Calculated properties

With HSE06, we obtain for SbAs3O6 (No. 4) a calculated lowest direct bandgap of 5.20 eV, a calculated band gap with SOC of 4.90 eV, a density of 3.85 g/cm³ and a signed distance to the hull of all other phases (positive above) of 15 meV atom⁻¹.
With HSE06, we obtain for Mg11HgAs8 (Cc) a calculated lowest direct bandgap of 1.64 eV.
Calculations on HfSnO4 (No. 31) with r2SCAN yield a calculated lowest direct bandgap of 3.06 eV.
Calculations on YBiO3 (R-3) with HSE06 yield a calculated lowest direct bandgap of 4.95 eV, a density of 6.08 g/cm³ and a signed distance to the hull of all other phases (positive above) of 100 meV atom⁻¹. In the lab, YBiO3 (defective fluorite-type cubic, Fm-3m) shows a smallest direct gap of 3.6 eV (film, spectroscopic ellipsometry and optical transmission).
Calculations on Cu3Mg2SbO6 (R-3c) with HSE06 yield a calculated lowest direct bandgap of 2.50 eV and a calculated band gap with SOC of 2.50 eV.
Calculations on BiAsO3 (No. 14) with r2SCAN+D4 yield a calculated lowest direct bandgap of 3.32 eV.
Calculations on Mn2AlPN4 (No. 82) with HSE06 yield a calculated lowest direct bandgap of 3.78 eV.
With HSE06, we obtain for AgSi2P3 (Cc) a calculated lowest direct bandgap of 0.87 eV.
With r2SCAN+U, we obtain for Li4Ge9O20 (No. 88) a calculated lowest direct bandgap of 4.11 eV.
Calculations on BeSe (P63mc) with HSE06 yield a calculated lowest direct bandgap of 5.10 eV, a density of 4.28 g/cm³ and a signed distance to the hull of all other phases (positive above) of -936 meV atom⁻¹. Experiment gives BeSe (zincblende, F-43m) a smallest direct gap of 5.5 eV (direct gap at zone centre) and a density of 4.32 g/cm³ (calculated (X-ray) density).
Calculations on Ca3LaHfTaO9 (No. 14) with HSE06 yield a calculated lowest direct bandgap of 5.14 eV.
With HSE06, we obtain for CsDySb2TeSe4 (Pnma) (remark: 4f levels left out) a calculated lowest direct bandgap of 1.50 eV.